DFT results

r2SCAN gives Cs2RbRhF6 (space group Fm-3m) a cell volume per atom of 19.8 Å³ per atom.
r2SCAN gives PdHg2Pb2 (space group P4/mnc) (treated as non-magnetic) a cell volume per atom of 25.6 Å³ per atom.
PBE gives TbRu3B2 (space group P6/mmm) a cell volume per atom of 13.3 Å³ per atom. Experimentally, TbRu3B2 (P6/mmm) has a volume of 13.12 Å³/atom (diffraction).
PBEsol gives Rb2NaMoF6 (space group Fm-3m) a cell volume per atom of 15.9 Å³ per atom. In the lab, it shows a volume of 16.08 Å³/atom (diffraction).
PBE gives LuTaC2 (space group R-3m) a cell volume per atom of 12.5 Å³ per atom.
r2SCAN+rVV10 predicts that Rb2ScInBr6 (space group Fm-3m) has a cell volume per atom of 36.7 Å³ per atom.
r2SCAN gives NaPbIrF6 (space group P312) a cell volume per atom of 15.6 Å³ per atom.
r2SCAN predicts that Li2CdF4 (space group P21/c) has a cell volume per atom of 12.8 Å³ per atom.
r2SCAN+rVV10 predicts that PbCu2Cl6 (space group P2_1) has a cell volume per atom of 24.4 Å³ per atom.
PBE predicts that TiSnO3 (space group R-3) has a cell volume per atom of 17.7 Å³ per atom.
HSE06 predicts that Mn2VF6 (space group P-31m) has a cell volume per atom of 12.7 Å³ per atom.
r2SCAN+rVV10 predicts that CsAuO2 (space group Cmcm) has a cell volume per atom of 23.5 Å³ per atom.
r2SCAN+U predicts that LiCuCr2O4 (space group P-3m1) has a cell volume per atom of 9.8 Å³ per atom.
r2SCAN predicts that BaLaCu4O8 (space group Cmmm) has a cell volume per atom of 14.3 Å³ per atom.
r2SCAN+D4 gives rhombohedral AgBiSe2 a cell volume per atom of 24.5 Å³ per atom. Experiment gives it a volume of 24.77 Å³/atom (diffraction).
r2SCAN+rVV10 gives YCl3 (space group P6_3/m) a cell volume per atom of 23.5 Å³ per atom. Experiment gives YCl3 (C2/m) a volume of 31.05 Å³/atom (diffraction).
r2SCAN+rVV10 gives Ni3Si2Te4 (space group R-3m) a cell volume per atom of 19.5 Å³ per atom.
r2SCAN predicts that Cu2ZnGeS4 (space group P-42c) has a cell volume per atom of 18.5 Å³ per atom.
r2SCAN+rVV10 predicts that Hg2AuTe2Cl (space group C2) has a cell volume per atom of 33.7 Å³ per atom.
r2SCAN+D4 gives LuAgOSe (space group Pmmn) a cell volume per atom of 19.5 Å³ per atom.
HSE06 predicts that K4PtS2 (space group R-3m) has a cell volume per atom of 30.7 Å³ per atom.
r2SCAN predicts that CoOsS4 (space group P2_1/c) has a cell volume per atom of 14.6 Å³ per atom.
r2SCAN predicts that Ba2HgGe (space group Fm-3m) has a cell volume per atom of 34.4 Å³ per atom.
r2SCAN gives Ag4P2O7 (space group Fmm2) a cell volume per atom of 14.8 Å³ per atom.
r2SCAN gives Ra3PbO (space group Pm-3m) a cell volume per atom of 36.6 Å³ per atom.
PBE gives KBaCaTaO5 (space group P4/nmm) a cell volume per atom of 16.3 Å³ per atom.
PBE gives Hf3Ta5Rh10Al2 (space group P4/mmm) a cell volume per atom of 15.9 Å³ per atom.
r2SCAN gives LiCa2H4 (space group I4/mmm) a cell volume per atom of 11.7 Å³ per atom.
r2SCAN gives KIF2 (space group P4/mmm) a cell volume per atom of 25.0 Å³ per atom.
HSE06 gives Ba2MnIF5 (space group Immm) a cell volume per atom of 20.2 Å³ per atom.
r2SCAN predicts that PdXe2F2 (space group I4/mmm) has a cell volume per atom of 33.2 Å³ per atom.
PBE gives ThMo3C4 (space group Pm-3n) (treated as non-magnetic) a cell volume per atom of 13.4 Å³ per atom.